Simulation summary

We ran PBEsol+D3(BJ) on Li10N3Br (P-6m2) ((0001) biaxial strain, ε = +1%) and found that its atomic volume is 13 Å³ per atom.
When ordered HgS0.25Te0.75 (C2/m) is calculated with HSE, the heat of formation is 0.0 eV per atom.
We ran MACE-MPA-0 (machine-learned potential) on SrGaBS4 (P4/nbm) and found that its arithmetic mean of the Voigt and Reuss shear moduli is 22.30 GPa, its Hill-averaged Young's modulus is 56.44 GPa, its C11 is 62.14 GPa, its C12 is 26.67 GPa, its C13 is 18.16 GPa and its C33 is 120.2 GPa.
When Ti6HfAl (P-6m2) is calculated with LDA, the heat of formation is -0.1 eV per atom.
We ran LDA on Y2Zn3Al (Cm) and found that its electronic density of states near the Fermi level (within about 0.2 eV) is 0.584 states/eV per atom.
We ran r²SCAN on BeCd3S4 (I-42m) and found that its heat of formation is -0.9 eV per atom.
We ran N12 on Ni6SnAs (P4/mmm) and found that its atomic volume is 12 Å³ per atom.
When gamma-TiAl (P4/mmm) is calculated with OFR2, the electronic density of states near the Fermi level (within about 0.2 eV) is 0.851 states/eV per atom and the mean magnitude of the group velocity on the Fermi surface is 3.827 10⁵ m/s.
We ran LDA on Zr2CO (R-3m) and found that its electronic density of states near the Fermi level (within about 0.2 eV) is 0.298 states/eV per atom and its mean magnitude of the group velocity on the Fermi surface is 6.623 10⁵ m/s.
In experiments on AuAl (phase not stated), the band gap is 0 eV (metallic, no gap). When AuAl (Pm-3m) is calculated with HSE, the computed bandgap is 0.0 eV.
We ran r²SCAN on Mg2ZnCdTe4 (Pm) ((001) biaxial strain, ε = -2.4%) and found that its atomic volume is 32 Å³ per atom.
In experiments on TiSb2 (I4/mcm), the volume is 21.42 Å³/atom (293 K, diffraction). When TiSb2 (I4/mmm) is calculated with r²SCAN, the atomic volume is 21 Å³ per atom.